DFT results

NiCu3 (R-3m), +1% biaxial (0001) strain at constant perpendicular cell length; LDA; theoretical E_gap: 0.0 eV; vs lab value: unstrained Cu0.75Ni0.25 (alloy, Fm-3m): band gap 0 eV (metallic, no gap)
wolframite-type ScTaO4 (P2/c); PBE; enthalpy of formation: -3.2 eV atom⁻¹
Pb2ZrGeO6 (Amm2), biaxial ε_∥ = -3.6%, (100) plane; revPBE; theoretical minimum direct band gap: 1.617 eV
WTaS2Se2 (P3m1); LDA (remark: doubtful: it includes the strain energy of another functional's geometry); enthalpy of formation: -1.0 eV atom⁻¹
cubic perovskite lead hafnate; LAK (remark: doubtful: it includes the strain energy of another functional's geometry); ΔE (vs. Imma phase): 25.79 meV per atom
Sc5Al2P7 (C2/m); PBE; DOS within ~0.4 eV of E_F: 0.155 states/eV per atom
SnSi3CGe3 (Cm); r2SCAN; enthalpy of formation: 0.2 eV atom⁻¹
BaAlBO3F2 (P-62c); r2SCAN; CBM effective mass: 0.46 m_0
In4AsPSb2 (Pm), -1% uniaxial strain along [100]; PET-OMAD-S (machine-learned potential); strain-induced change in total energy: 0.369 meV per atom; uniaxial normal stress (compression negative): -0.364 GPa
La2ScAlO6 (I4/m), biaxial ε_∥ = +1.5%, (100) plane; PBEsol; hole effective mass (harmonic mean over directions): 0.997 m_0; strain-induced change in total energy: 5.727 meV per atom; avg. in-plane stress (+ = tension): 5.273 GPa
AuCuAl4 (Cccm); PBEsol; a-axis length: 5.035 Å; cell length b: 8.745 Å; cell parameter along the c axis: 8.628 Å; D_calc: 6.443 g/cm³; average nearest-neighbour interatomic distance: 2.587 Å; minimum first-shell coordination distance d_min of Cu: 2.517 Å
zinc metavanadate (ZnV2O6) (C2); HSE06+D3(BJ); theoretical minimum direct band gap: 4.178 eV; vs lab value: ZnV2O6 (C2/m): smallest direct gap 2.6 eV (powder, diffuse reflectance)
Ca2FeTaO6 (P4/mmm); LAK; DOS within ~0.2 eV of E_F: 0.075 states/eV per atom; spin polarization near the Fermi level: -49.79 %; largest atomic spin magnetic moment: 4.152 Bohr magnetons
molybdenum diselenide (MoSe2), atomically thin sheet, in the MoS2 lattice; LDA (remark: without LO-TO splitting); highest optical phonon frequency at Γ: 368 cm-1
SrZn2Si2 (Imm2); PET-MAD-S 1.6 (machine-learned potential); volume per atom: 19 Å³ per atom
hexagonal boron nitride, external pressure of 2 GPa; r2SCAN; theoretical E_gap: 3.8 eV; vs lab value: BN (hexagonal, P63/mmc) at ambient pressure: band gap 6.4 eV (approximate)